Within r2SCAN, BaCuZnSn in R3m (on the lattice of BaCuZnAl) (remark: without LO-TO splitting) is found to have a highest-frequency Γ mode without LO–TO splitting of 230 cm-1.
HfTi2In in #47 was studied in PBEsol+DMFT, where its largest long-lived d-shell local moment in the paramagnetic state equals 0.231 Bohr magnetons, its largest equal-time local magnetic moment of any d shell equals 1.660 Bohr magnetons and its quasiparticle mass renormalization equals 1.170.
zirconium nitride in #189 was studied in OFR2, where its formation energy from the elements equals -1.7 eV/atom. Experiment gives ZrN (B1, Fm-3m) a formation enthalpy of -365.5 kJ/mol.
Sr2HfSe4 in Pbam was studied in HSE06, where its calculated E_g (direct) equals 1.866 eV.
Within r2SCAN+rVV10, MoO3-II in P21/m is found to have a volume of 12 Å3/atom. In experiments on MoO3 (Pnma), the volume is 12.69 Å³/atom (diffraction).
Within HSEsol, In3Se2S2 in C2/m is found to have a calculated energy gap of 0.0 eV.
AuGeTe4 in #12 was studied in HSE06, where its incompressibility equals 42 GPa.
CaPtNiGa2 in #119 was studied in MS-PBEl, where its volume equals 18 Å3/atom.
Within HSE06, SrLaFe in #63 (remark: doubtful: it relaxed to a cell whose proportions differ from the given one's by over 8%) is found to have a volume of 37 Å3/atom.
B2NP in #31 was studied in AM05, where its calculated energy gap equals 0.3 eV.
CaAgAsO4 in #63 was studied in PBEsol, where its lowest optical-branch frequency at the BZ center (negative for an imaginary mode) equals 37.63 cm-1.
Within HSE06, SrSbAsO6 in #149 (remark: doubtful) is found to have a harmonic mean of the directional hole effective masses of 5.075 m0.